DFT results

crystal & space group & system & method & remark & result & measured \\
\hline
Ti3SiO8 & C2 & - & r2SCAN & doubtful & electron effective mass 1.53 m_e & - \\
SiO2 & P1 & - & B3LYP & - & computed smallest direct gap 7.705 eV & SiO2 (P42/mnm): optical gap = 8.75 eV (single crystal, 290 K, optical absorption threshold) \\
thortveitite-type In2Ge2O7 & C2/m & +1.5% biaxial strain in the (001) plane & PBEsol & - & energy relative to the unstrained cell 2.973 meV/atom; mean in-plane stress, positive in tension 2.609 GPa & - \\
ZnO & - & - & PBEsol & without LO-TO splitting & highest zone-center phonon 531 cm-1 & highest zone-centre phonon = 552 cm⁻¹ (the silent B1 mode, at 10 K, by inelastic neutron scattering, on a single crystal) \\
Pt6AgIn & P4/mmm & +2% biaxial strain in the (110) plane, other dimensions held & MACE-MPA-0 (machine-learned potential) & - & energy relative to the unstrained cell 15.32 meV/atom; mean in-plane stress, positive in tension 7.177 GPa & - \\
W2Sn2S3Se5 & P3m1 & at 2 GPa & PBE+D3(BJ) & - & volume 20.3 Å³/atom & - \\
Sc2InAlO6 & R3 & - & PBE0 & - & computed smallest direct gap 6.289 eV & - \\
La2MnCoO6 & R-3 & - & PBE & - & density 6.856 g/cm³; mean distance to the nearest neighbour 2.039 Å; lattice constant a 5.555 Å; lattice constant c 13.26 Å; mean distance from the Co site to its 6 nearest neighbours 2.027 Å & - \\